Computed values

According to r²SCAN, Sn4Ge7Si (space group P3m1, trigonal) has an average volume per atom of 26.5 Å3/atom.

According to GGA-PBEsol, orthorhombic ruthenium diboride has a lattice parameter a of 2.850 Å, a b lattice parameter of 4.625 Å, a c of 4.024 Å, a theoretical density of 7.682 g/cc and an average nearest-neighbor distance of 1.928 Å. In the lab, it shows a = 2.865 Å (neutron powder diffraction, on the paper's own axes) and a density of 7.567 g/cm³ (X-ray).